Calculated properties

formula; space group; case; method; remark; result; experiment
ordered ScGa0.5Al0.5O3; Cm; -; SevenNet-0 (machine-learned potential); -; lowest optical phonon at the zone centre (negative if imaginary) 73.45 cm⁻¹; -
GeSi5; Imm2; -; DFT-PBEsol; -; formation energy 0.01 eV/atom; -
PdPtTe2S2; P2/m; -; DFT-r2SCAN; -; formation energy -0.36 eV/atom; -
Cu5In3O4; C2/m; -; DFT-PBEsol; -; density of states within about 0.4 eV of the Fermi level 0.234 states/eV per atom; -
AuPt; P-6m2; ε_biax = +2.25% in the (0001) plane; EAM (force field); doubtful: it relaxed to a cell whose proportions differ from the given one's by over 8%; "energy relative to the unstrained cell 12.48 meV/atom; mean in-plane stress, positive in tension 4.815 GPa"; -
ordered CdSn0.25Ge0.25Si0.5N2; P1; -; HSE06@PBE; -; calculated smallest direct gap 2.261 eV; -
TiN; -; -; MACE-MPA-0 (machine-learned potential); without LO-TO splitting; highest zone-center phonon frequency 448 cm-1; -
ordered W0.5Mo0.5O3; Cmm2; Cmm2 configuration 1 as starting geometry; DFT-PBE; -; "lattice constant a 10.80 Å; lattice constant b 10.83 Å; lattice constant c 3.945 Å; density 5.409 g/cm³; mean distance to the nearest neighbour 1.784 Å; shortest distance from W to another atom 1.793 Å"; -
Al8Co4Hf; I4/mmm; ε_biax = +1.5% in the (110) plane; DFT-PBEsol; -; "density of states within about 0.4 eV of the Fermi level 0.619 states/eV per atom; energy relative to the unstrained cell 5.551 meV/atom; mean in-plane stress, positive in tension 4.399 GPa"; -
In2MgGeO6; R3; -; SevenNet-l3i5 (machine-learned potential); -; bulk modulus 143 GPa; -
Ge2Sb2Te5; Cm; ε_biax = +3% in the (001) plane; rev-vdW-DF2; -; mean in-plane stress, positive in tension 2.211 GPa; -
MoBaO3; Pm-3m; P = 20 GPa; PET-OMAD-S (machine-learned potential); -; volume 11.9 Å³/atom; -
L12 In3Y; -; -; DFT-PBEsol; -; "Poisson's ratio (Hill average) 0.291; longitudinal speed of sound in a polycrystal 3.725 km/s; transverse speed of sound in a polycrystal 2.021 km/s; elastic Debye temperature 234.1 K"; -
CdMnS2; Cm; -; rSCAN; -; net magnetic moment 0.00 μB/atom; -
MgPbO2; -; sheet; rSCAN; doubtful; ionization energy 4.65 eV; -
C49 TiSi2; -; -; SevenNet-l3i5 (machine-learned potential); -; volume 14.3 Å³/atom; TiSi2 (Fddd): volume = 14.14 Å³/atom (diffraction)
CuFe; P-6m2; -1% biaxial strain in the (10-10) plane; EAM (force field); -; "energy relative to the unstrained cell 1.345 meV/atom; mean in-plane stress, positive in tension -1.875 GPa"; -
MnCdSeTe; Cm; ε_biax = -1.5% in the (001) plane; DFT-PBEsol; -; volume 28.7 Å³/atom; -
Cd2Zn3MgO6; Cm; (100) in-plane biaxial strain of +2%, no out-of-plane cell relaxation; DFT-PBE; -; "hole mass (harmonic mean over directions) 0.389 m_e; mean in-plane stress, positive in tension 4.459 GPa"; -
AgCuBr2; P3m1; +0.5% biaxial strain in the (0001) plane; optB88-vdW; -; hole mass (harmonic mean over directions) 0.695 m_e; -
NiAl; P213; -; EAM (force field); without LO-TO splitting; highest zone-center phonon frequency 311 cm-1; -
Cd3CTe; Pmmm; P = 4 GPa; LDA (VWN); -; density of states within about 0.2 eV of the Fermi level 0.240 states/eV per atom; -
Al3TiO6; R3; lattice fixed to that of YAl3O6; DFT-PBEsol; -; calculated band gap 0.00 eV; -
Hg3SSe2; P-3m1; -; DFT-r2SCAN; -; "density 9.572 g/cm³; mean distance to the nearest neighbour 2.827 Å; lattice constant a 4.011 Å; lattice constant c 9.860 Å; mean distance from the Hg site to its 6 nearest neighbours 2.840 Å"; -